Simulation summary

| Compound | Symmetry | System | Functional | Calculated band gap E_g [eV] | observed |
|---|---|---|---|---|---|
| CsSrBr3 (cesium strontium bromide) | R-3 | - | sX-LDA | 5.1 | - |
| TiNiCu2 | P4/nmm | - | HSE06 | 0.0 | - |
| SrPdF6 | R-3m | (11-20) surface, 7.3 Å film | PBEsol | 2.0 | - |
| LiO2Cl | P4_2/ncm | 2D slab, 1 ML | MVS | 4.2 | - |
| ZrNbFe4 | F-43m | - | PBEsol | 0.0 | - |
| HfCoSi2(001) surface | Cmcm | film thickness 13.6 Å | GAM | 0.0 | - |
| TaRh2(001) surface | Cmcm | film thickness 5.8 Å | r2SCAN+SOC | 0.0 | - |
| TiVGe | I4/mmm | - | HSE06 | 0.0 | - |
| Mg2CdZn2Te5(100) surface | I-4m2 | film thickness 4.4 Å | r2SCAN | 2.6 | - |
| WGeAs(010) surface | C2/m | film thickness 9.8 Å | rev-vdW-DF2 | 0.0 | - |
| Ta3W2C5 | Immm | - | HSE06 | 0.0 | - |
| Sc3RuAl3Sn2(10-10) surface | P-62m | film thickness 18.0 Å | HSE06 | 0.0 | - |
| CsTlCdTiO4 | I-4 | - | r2SCAN50+SOC | 6.6 | - |
| Cu2InAlS4 | Fmm2 | - | r2SCAN | 0.9 | - |
| Ba2N (dibarium nitride) | R-3m | (10-11) face, film thickness 13.4 Å | HSE06 | 0.0 | bulk Ba2N (R-3m): band gap = 0 eV (metallic, no gap) |
| Sc2Cu2Sn | P4/mbm | (101) surface, 4.7 Å film | HSE06 | 0.0 | - |